TaVN2 in P-3m1, no. 164 by MACE-MPA-0 (machine-learned potential) -> enthalpy of formation -0.96 eV per atom
Hf3Zr3CoBi2 in P-62m, no. 189, (0001) in-plane biaxial strain of -1% by PET-MAD-S 1.6 (machine-learned potential) -> strain-induced change in total energy 2.582 meV per atom, avg. in-plane stress (+ = tension) -1.889 GPa
RbK2Cu3Sb2 in R-3m, no. 166 by r2SCAN -> enthalpy of formation -0.30 eV per atom
Ti5Se4 in I4/m, at 7.5 GPa by PBEsol -> average volume per atom 16.4 Å³ per atom
CoCu in P3m1, no. 156, external pressure of 2 GPa by WC -> DOS within ~0.2 eV of E_F 0.627 states/eV per atom, average Fermi velocity 4.156 10⁵ m/s, spin polarisation of the electronic states near the Fermi level -46.56 %, highest spin moment of any atom 1.584 μB
PbSnO3 in R-3, on the lattice of CaSnO3 by HSE12s -> calculated smallest direct gap 3.363 eV [measured: unstrained PbSnO3 (Fd-3m): band gap = 2.8 eV (powder, UV-vis diffuse reflectance)]
Li3NbS2Se2 in Cmm2, no. 35, (100) in-plane biaxial strain of -1.6% by HSE06 -> d_max from Nb to its first coordination shell 2.390 Å
AuAlSnSe4 in I-4 by r2SCAN -> median optical transition energy 4.415 eV
C13H17Br2N5O2Pt in P-1 by rVV10 (remark: doubtful) -> hole conductivity effective mass (directional harmonic mean) 1.271 m_0
NaCaIrH6 in I-4m2, no. 119 by r2SCAN -> average volume per atom 10.3 Å³ per atom
Ta8Pb in I4/mmm, no. 139 by PET-OMat-S (machine-learned potential) -> elastic stiffness coefficient c44 81.49 GPa, ν_VRH 0.357, longitudinal sound velocity v_l (polycrystalline) 3.786 km/s, transverse sound velocity v_t of the polycrystalline aggregate 1.783 km/s, θ_D^el 223.8 K
BaSe2S in P-421m, no. 113 by MACE-MPA-0 (machine-learned potential) -> average volume per atom 29.1 Å³ per atom
Pb4Cd2O4BrCl3 in P1, +1.5% biaxial strain in the (010) plane by r2SCAN+rVV10 -> lattice parameter a 6.539 Å, cell parameter along the b axis 6.954 Å, unit-cell edge length c 7.760 Å, density ρ 6.987 g/cm³, average nearest-neighbor distance 2.375 Å, shortest O nearest-neighbour distance 2.168 Å
In4Al2P5As in P3m1, no. 156 by HSEsol -> calculated bandgap energy 1.48 eV
CuAlSnSe4 in Imma, no. 74 by EV93 (remark: doubtful) -> hole conductivity effective mass (directional harmonic mean) 0.607 m_0
ilmenite-type ZnSiO3, (10-10) in-plane biaxial strain of +2% by HSE06 -> unit-cell edge length c 14.11 Å, density ρ 5.087 g/cm³, average nearest-neighbor distance 1.812 Å, shortest Zn nearest-neighbour distance 1.957 Å, d_max from Zn to its first coordination shell 2.013 Å, (10-10) out-of-plane strain -1.243 % [measured: unstrained ZnSiO3 (ilmenite, R-3): a = 4.746, c = 13.757 Å, density = 5.253 g/cm³ (X-ray density, powder X-ray diffraction)]
Na2La2SbCl5 in I4/mmm by PET-OMat-S+D3(BJ) (machine-learned potential) -> average volume per atom 33.4 Å³ per atom
Be2Zn3S5 in R3m, no. 160, external pressure of 10 GPa by PBEsol -> calculated smallest direct gap 3.089 eV
ordered Sn0.5Si0.5O2 in Cmmm, no. 65 by mBJ -> calculated bandgap energy 3.60 eV
CoCu3Al3 in R3m, no. 160 by HISS -> DOS within ~0.2 eV of E_F 0.211 states/eV per atom, spin polarisation of the electronic states near the Fermi level -1.57 %, highest spin moment of any atom 1.868 μB
TaPCl in Cm, no. 8 by vdW-DF-C09 -> average volume per atom 18.6 Å³ per atom
CrMnAl2 in P4/mmm by HSEsol (remark: doubtful) -> average volume per atom 14.8 Å³ per atom
rock-salt YN in Fm-3m, +1.5% uniaxial strain along [001] by PBEsol -> average volume per atom 14.4 Å³ per atom [measured: unstrained YN (Fm-3m): volume = 14.50 Å³/atom (diffraction)]
VCuSn2 in P4/mmm, no. 123 by PBEsol+DMFT (remark: not the ground state) -> largest screened d-shell local moment in the paramagnetic phase 1.363 μB, maximum instantaneous local moment of a d shell 2.367 μB, mass enhancement factor 2.122
TaMo2W3Al2 in C2, no. 5, -1.5% (001) biaxial strain, out-of-plane dimension fixed by PET-OMat-S (machine-learned potential) -> strain-induced change in total energy 12.18 meV per atom, avg. in-plane stress (+ = tension) -8.531 GPa
Lu6MoO12 in R-3, no. 148, using the Sc6MoO12 cell parameters by PBEsol0 -> elastic stiffness coefficient c33 441.3 GPa, elastic stiffness coefficient c44 97.25 GPa, ν_VRH 0.349, longitudinal sound velocity v_l (polycrystalline) 6.240 km/s, transverse sound velocity v_t of the polycrystalline aggregate 3.002 km/s, θ_D^el 452.1 K
LaRhPdSbAs in P4/nmm, -4.5% biaxial strain in the (001) plane by PBEsol -> calculated bandgap energy 0.00 eV
Pd2AlGe in P21/c, no. 14, using the Pd2AlSn cell parameters by PBEsol -> DOS within ~0.4 eV of E_F 0.320 states/eV per atom
Th4N2Sb2SO in C222, no. 21 by sX-LDA -> calculated bandgap energy 0.46 eV
LuOBr in Pmmn, no. 59, using the ScOBr cell parameters by rVV10 -> calculated bandgap energy 3.95 eV
MnPt2Al4 in R-3m, no. 166 by r2SCAN+rVV10 (remark: doubtful) -> enthalpy of formation -0.89 eV per atom
C10H6Br2AgI4N2 in P-1, no. 2, external pressure of 1 GPa by r2SCAN+D3(BJ) -> lattice parameter a 6.600 Å, cell parameter along the b axis 8.455 Å, unit-cell edge length c 8.579 Å, density ρ 3.632 g/cm³, average nearest-neighbor distance 1.473 Å